Calculated properties

Formula, Symmetry, System, Method, Remark, Result, expt.
orthorhombic AsCdP, I212121, -, HSE06@PBE, -, calculated band gap 1.04 eV, -
(110) tetragonal ClFLi2 surface, P4/mmm, 7.2 Å film, HSE06@PBE, "doubtful: the cells may differ in a second way, such as a distortion that only some of them made, so their differences needn't come from the stated change", electron affinity 1.05 eV, -
tetragonal Ag6InSn, P4/mmm, "antimony dopant on a tin site (Sb_{Sn}), under +3% of biaxial strain in the (001) plane, 1 in 4", DFT (LDA), -, substitution energy 0.20 eV, -
rock-salt YN, Fm-3m, -, DFT-PBE, -, longitudinal speed of sound in a polycrystal 7.442 km/s; transverse speed of sound in a polycrystal 4.570 km/s; elastic Debye temperature 612.4 K, -
tetragonal Ba3HfO5, I4/mcm, -, DFT-PBE, -, mean electron mass 0.40 electron masses, -
TiSiO4, P2, -, MACE-MPA-0 (machine-learned potential), -, shear modulus (Hill average) 20.26 GPa; Young's modulus (Hill average) 45.52 GPa; Poisson's ratio (Hill average) 0.123; longitudinal speed of sound in a polycrystal 4.433 km/s; transverse speed of sound in a polycrystal 2.905 km/s; elastic Debye temperature 375.0 K, -
In3PAsSb, Imm2, "(100) surface, 10.9 Å film", DFT-PBEsol, -, ionization potential 4.66 eV, -
(10-11) hexagonal BiLi3 surface, P63/mmc, 11.2 Å film, hybrid DFT (HSE06), -, calculated smallest direct gap 1.131 eV, -
monoclinic Na5O6Re, C2/m, "neutral sodium-site vacancy (V_{Na}) (site 2 of 3), 36-atom cell", DFT-PBEsol, -, mean outward shift of the defect site's first shell of neighbours 0.067 Å; largest shift of a host atom 0.199 Å, -
monoclinic GePdPtSi, Pm, "iridium dopant on a platinum site (Ir_{Pt}) (site 2 of 2), 1 in 8", PET-OMat-S (machine-learned potential), -, substitution energy 0.04 eV, -
Nb2W3Mo2, C2/m, -, DFT (r2SCAN), -, density of states within about 0.2 eV of the Fermi level 0.424 states/eV per atom, -
trigonal CdS3Te3Zn5, P3m1, "neutral tellurium on the sulfur site (Te_{S}) (site 3 of 3), 36-atom cell", hybrid DFT (HSE06), -, calculated widest gap near the Fermi level 0.789 eV; calculated gap between filled and empty levels 0.789 eV, -
hexagonal NbSe4W, P-6m2, "neutral selenium self-interstitial (Se_{i}), 54-atom cell, from the pure elements", MACE-MPA-0 (machine-learned potential), doubtful: it includes the strain energy of another functional's geometry, defect formation energy 2.98 eV, -
CaMgCuS3, P-62m, -, DFT-PBE, -, energy of formation -1.05 eV per atom, -
monoclinic MoNbS4, Cm, -, DFT (LDA), doubtful, density of states within about 0.4 eV of the Fermi level 0.441 states/eV per atom, -
1T-Li2MnO2, -, "nitrogen dopant on an oxygen site (N_{O}), 8.33% N", DFT-PBEsol, -, net spin moment of the cell 29 μB, -
orthorhombic Ge2HfNi, Pmn21, -, DFT-PBEsol, -, density of states within about 0.2 eV of the Fermi level 0.383 states/eV per atom, -
monoclinic Ge2Sb2Te5, Cm, "lead dopant on an antimony site (Pb_{Sb}) (site 1 of 2), 1 in 8", rev-vdW-DF2, doubtful: it includes the strain energy of another functional's geometry, substitution energy -0.22 eV, -
trigonal MoN2Ti, P3m1, -, DFT-PBE, -, energy of formation -0.96 eV per atom, -
tetragonal AsBeLi, P4/nmm, -, hybrid DFT (HSE06), -, calculated band gap 1.66 eV, -
(11-20) rhombohedral AlInSb2 surface, R3m, 4.5 Å film, DFT-PBE, -, electron affinity 3.77 eV, -
orthorhombic La2S5Sn, Pbam, "gallium dopant on a tin site (Ga_{Sn}), 1 in 4", DFT-PBE, -, substitution energy 0.36 eV, -
trigonal Al4N3P, P3m1, "neutral aluminum-site vacancy (V_{Al}) (site 4 of 4), 32-atom cell, from the pure elements", DFT-PBE, doubtful: it includes the strain energy of another functional's geometry, defect formation energy 3.60 eV, -
zinc-blende BP, -, "silicon dopant on a phosphorus site (Si_{P}), 1 in 27", DFT-PBEsol, "doubtful: the moment doesn't fit the electron count, so bands are partly filled on this k-mesh", calculated widest gap near the Fermi level 0.970 eV; calculated gap between filled and empty levels 0.000 eV, undoped BP (F-43m): band gap 2.0 eV (300 K)